First-principles data

Formula  Space group  Case  Functional  Remark  Result  measured
tetragonal Ir2Nb  I4/mmm  -  GGA-PBEsol  -  lowest zone-centre optic mode frequency (negative when imaginary) 80.68 1/cm  -
MgHgS2  Pmc21  -  GGA-PBEsol  doubtful  ε_s 11.3  -
tetragonal In2La5N2Sc  I4/mmm  -  HSE06 hybrid DFT  -  transverse elastic wave velocity in the polycrystal 2.755 km s⁻¹; Debye temperature (elastic) 308.8 K  -
tetragonal ditungsten boride (W2B)  I4/mcm  -  GGA-PBEsol  -  unit-cell parameter a 5.536 angstrom; c lattice constant 4.751 angstrom; ρ 17.27 g/cc; mean NN distance 2.374 angstrom  a = 5.568, c = 4.744 Å (diffraction), density 17.09 g/cm³ (tetragonal, theoretical (X-ray) density)
hexagonal RhSn  P6_3/mmc  -  GGA-PBEsol  -  average volume per atom 18.8 Å³ per atom  RhSn (P213): volume 16.90 Å³/atom (diffraction)
monoclinic LaSb2Se2Y3  Pm  -0.5% isotropic strain within the (100) plane  r2SCAN meta-GGA  -  maximum distance from Sb to its first-shell neighbors 3.143 angstrom; out-of-plane strain ε_⊥ for the (100) orientation 0.509 %  -
rhombohedral calcium hexafluoroplumbate (CaPbF6)  R-3  -  GGA-PBEsol  doubtful: two programs disagree under PBEsol  lowest zone-centre optic mode frequency (negative when imaginary) 58.89 1/cm  -
tetragonal ordered Cs1.5Rb0.5Te  P-4m2  +1.5% isotropic strain within the (001) plane  HSE06 hybrid DFT  -  average volume per atom 59.1 Å³ per atom  -
CsCuSe  Cmcm  +2.4% uniaxial strain along [100]  r2SCAN meta-GGA  -  ε_s 7.2  -
CoNi2  I4/mmm  +0.5% biaxial strain in the (001) plane  GGA-PBEsol  -  mean density of states in a window of roughly ±0.2 eV centred on E_F 1.007 states/eV per atom; mean Fermi velocity ⟨v_F⟩ 3.346 10⁵ m/s; spin polarization near the Fermi level -68.94 %; highest spin magnetic moment among all atomic sites 1.731 μ_B; total energy per atom referenced to zero strain 0.574 meV/atom; average of the two in-plane principal stresses (tension taken as positive) 1.617 GPa  -
monoclinic ordered GaTe0.75Se0.25  Pm  shear strain of +3% between the [100] and [010] directions  r2SCAN+D3(BJ)  -  lowest zone-centre optic mode frequency (negative when imaginary) 49.32 1/cm  -
cubic LiPtTiTl  F-43m  -  DFT-LDA  -  formation energy per atom -0.52 eV atom⁻¹  -